{"formula": "TaAsTe", "sg": "Immm", "xc": "r²SCAN+rVV10", "calculated E_g [eV]": 0.0}
{"formula": "ScNbO₄", "sg": "I4₁/a", "xc": "r²SCAN", "calculated E_g [eV]": 3.8, "lab value": "ScNbO4 (P2/c): optical gap 4.8 eV (from a fit with excitons, not a Tauc plot, at room temperature, by diffuse reflectance, on a powder)"}
{"formula": "Ba3FeSbO7", "sg": "Cmcm", "xc": "r²SCAN+U", "formation energy per atom [eV/atom]": -2.5}
{"formula": "ordered HgSe₀.₂₅S₀.₇₅", "sg": "Pmn2₁", "xc": "r²SCAN+rVV10", "average volume per atom [A^3/atom]": 26}
{"formula": "ZrNiSi2", "sg": "Cmcm", "xc": "the RPA on the bulk modulus (on r²SCAN's orbitals)", "bulk modulus K calculated within the RPA [GPa]": 168}
{"formula": "spinel ZnGa₂O₄", "sg": "Fd3̄m", "case": "(3 1 0)-oriented surface", "xc": "r²SCAN", "remark": "may be polar", "surface energy γ [J/m^2]": 1.6}
{"formula": "NaAgCdSe₂", "sg": "P3m1", "xc": "r²SCAN", "mass per unit volume [g/cm^3]": 5.51, "energy relative to competing phases [meV/atom]": 16, "cohesive energy per atom [eV/atom]": 2.75}
{"formula": "NbV₂C", "sg": "Cmcm", "xc": "r²SCAN", "formation energy per atom [eV/atom]": -0.4}